DFT results

Tersoff (force field) predicts that BeO (P4$_{2}$/mnm, #136) (-1% uniaxial strain parallel to [110]) (remark: without LO-TO splitting) has a highest phonon wavenumber at q = 0 (without LO–TO splitting) of 2001 cm⁻¹. Measurements on unstrained BeO (bromellite, P63mc) find a highest zone-centre phonon of 1097 cm⁻¹ (Raman).
MS0 predicts that PbCdTl$_{2}$Br$_{6}$ (R3, #146) has a m$_{h}$* (harmonic average over directions) of 0.949 mₑ.
AM05 predicts that GaNaTe₂ (#122) has a maximum zone-centre phonon frequency ω$_{max}$ of the modelled cell of 204.4 cm⁻¹.
SCAN gives zinc-blende MgSe (F-43m) (-2.25% biaxial strain in the (110) plane, other dimensions held) a total energy per atom referenced to zero strain of 10.46 meV/atom and a mean biaxial stress (tension positive) of -2.843 GPa.
GGA-PBEsol gives Y2CuAu (Fm-3m) an electronic DOS in a window of about ±0.2 eV centered on the Fermi energy of 0.564 states/eV per atom and a mean Fermi speed of 4.366 10⁵ m/s.
r²SCAN predicts that rock salt InN (Fm-3m, #225) (+0.5% uniaxial strain parallel to [111]) (remark: without LO-TO splitting) has a highest phonon wavenumber at q = 0 (without LO–TO splitting) of 280 cm⁻¹. In the lab, InN (F-43m) shows a highest zone-centre phonon of 457 cm⁻¹ (film, Raman scattering).
HSE gives In3GaAlN5 (R3m) (-3% biaxial strain in the (10-10) plane) a calculated band gap E$_{g}$ of 1.35 eV.
PET-OMat-S (machine-learned potential) gives Zn$_{4}$HgTe$_{5}$ (R3m, #160) (P = 1 GPa) a mean atomic volume of 30.2 A^3/atom.